{"formula": "Cs2SrF4", "sg": "Pbam", "case": "(110) surface", "xc": "r²SCAN", "ionization potential (IP) [eV]": 5.8}
{"formula": "CsAgHfTe3 (cesium silver hafnium telluride)", "sg": "P21/m, monoclinic", "xc": "r2SCAN+rVV10", "calculated energy band gap [eV]": 0.4}
{"formula": "Rh2BiSb (rhodium bismuth antimonide)", "sg": "P21/m, monoclinic", "case": "(001) slab", "xc": "RPBE", "E_ads(H) from RPBE [eV]": -0.08}
{"formula": "AgF3", "sg": "P3221", "xc": "r²SCAN", "bulk modulus K [GPa]": 23}
{"formula": "GaMg2Ge2P5", "sg": "C2221, orthorhombic", "xc": "the study of doping limits (r2SCAN, against HSE06's band edges)", "p-type doping limit above the VBM [eV]": 0.81, "n-type doping limit below the conduction band minimum [eV]": 0.78, "lesser of the p-type doping limit above E_V and the n-type doping limit below E_C [eV]": 0.78}
{"formula": "CuPtTe", "sg": "P-3m1", "xc": "r2SCAN+D4", "exfoliation energy (E_exf) [meV/Å^2]": 41.6, "non-dispersion part of the exfoliation energy [meV/Å^2]": 21.6}
{"formula": "ThZnCu23As7S32", "sg": "Cm, monoclinic", "xc": "r2SCANh", "calculated energy band gap [eV]": 0.8}
{"formula": "Fe8AuB8 (iron gold boride)", "sg": "Pmmn, orthorhombic", "xc": "r²SCAN", "cell volume per atom [Å3/atom]": 9}
{"formula": "Sr3MgOs2Si3 (strontium magnesium osmium silicide)", "sg": "P4/nmm, tetragonal", "xc": "PBEsol", "mass per unit volume [g cm⁻³]": 6.01, "energy above the convex hull of competing phases [meV atom⁻¹]": 17, "D(E_F) [per eV per atom]": 0.26}
{"formula": "Rb2Os2O9 (rubidium osmium oxide)", "sg": "C2/m, monoclinic", "xc": "r²SCAN", "mass per unit volume [g cm⁻³]": 5.06, "energy above the convex hull of competing phases [meV atom⁻¹]": 4, "cohesive energy E_c [eV atom⁻¹]": 4.60}
{"formula": "PdSbP", "sg": "P213, cubic", "xc": "r²SCAN", "bulk modulus K [GPa]": 119}
{"formula": "Ag2MgSn2Cl8 (silver magnesium tin chloride)", "sg": "C2, monoclinic", "xc": "r2SCAN+rVV10", "formation enthalpy [eV atom⁻¹]": -1.3}
{"formula": "SrCa(SO4)2", "sg": "Pmmn", "case": "(001) surface", "xc": "r²SCAN", "surface energy per unit area [J/m^2]": 0.4}
{"formula": "Ti2RuO6", "sg": "P42/mnm", "xc": "r2SCAN+U", "mass per unit volume [g cm⁻³]": 5.12, "energy above the convex hull of competing phases [meV atom⁻¹]": 54}
{"formula": "HgBeTe2", "sg": "I-42d", "xc": "a fit to the RPA's screening (on r2SCAN's bands)", "inverse screening radius [Å⁻¹]": 1.18}
{"formula": "Li2BaSnSe4 (lithium barium tin selenide)", "sg": "I-42m, tetragonal", "xc": "r²SCAN", "calculated energy band gap [eV]": 2.1, "lab value": "band gap 2.18 eV (powder)"}
{"formula": "NaPdSi (sodium palladium silicide)", "sg": "P4/nmm, tetragonal", "xc": "r²SCAN", "shear modulus G [GPa]": 23, "elastic modulus (E) [GPa]": 59}
{"formula": "Ti-Ru-Al compound Ti6Ru7Al", "sg": "R-3, rhombohedral", "case": "(12-32) slab", "xc": "r²SCAN", "surface energy per unit area [J/m^2]": 3.1}
{"formula": "Ru4GaAl4Ge (ruthenium gallium aluminum germanide)", "sg": "Pmm2, orthorhombic", "xc": "r²SCAN", "bulk modulus K [GPa]": 198}
{"formula": "Li3LaN2 (lithium lanthanum nitride)", "sg": "Ia-3, cubic", "xc": "r²SCAN", "net magnetic moment μ [μB per atom]": 0.0}
{"formula": "Pt3Si", "sg": "C2/m", "xc": "r²SCAN", "formation enthalpy [eV atom⁻¹]": -0.5, "lab value": "Pt3Si (phase not stated): formation enthalpy -210.9 kJ/mol, or -0.5464 eV/atom"}
{"formula": "FeC", "sg": "F-43m", "xc": "HSE06", "calculated energy band gap [eV]": 0.8}
{"formula": "In4Sn3O12 (indium tin oxide)", "sg": "P-1, triclinic", "xc": "a calculation of effective masses (r2SCAN on HSE06's structure, without spin-orbit coupling)", "vertical energy spacing from the valence band edge to the next band below [eV]": 0.09}
{"formula": "Ag2Nb3O7F3", "sg": "P21", "case": "(100) surface", "xc": "HSE06, as a correction to r2SCAN+rVV10", "HSE06 ionisation potential (IP) [eV]": 9.20}